{"formula": "tetragonal WIr", "sg": "P4/nmm", "xc": "DFT-r2SCAN", "volume per atom [Å3/atom]": 15, "experimental value": "WIr (Pmma): volume 14.78 Å³/atom (diffraction)"}
{"formula": "cubic FeGaSi", "sg": "F-43m", "xc": "DFT-PBEsol", "volume per atom [Å3/atom]": 14}
{"formula": "monoclinic Ti2MoZr6N3", "sg": "C2/m", "xc": "DFT-PBEsol", "volume per atom [Å3/atom]": 16}
{"formula": "orthorhombic MgSn3O4", "sg": "Pmm2", "xc": "DFT (LDA)", "volume per atom [Å3/atom]": 17}
{"formula": "Cd3Mg3S2Se4", "sg": "P-3m1", "xc": "ωB97X", "volume per atom [Å3/atom]": 21}
{"formula": "rhombohedral Mg2HfTiO6", "sg": "R3", "case": "uniaxial strain ∥ [0001]: -0.75%", "xc": "r²SCAN-L", "volume per atom [Å3/atom]": 11}
{"formula": "orthorhombic Ga2BP3", "sg": "Cmc21", "xc": "DFT-r2SCAN", "volume per atom [Å3/atom]": 17}
{"formula": "NaYSeTe", "sg": "I212121", "case": "+1.6% biaxial strain in the (001) plane", "xc": "DFT-PBEsol", "volume per atom [Å3/atom]": 32}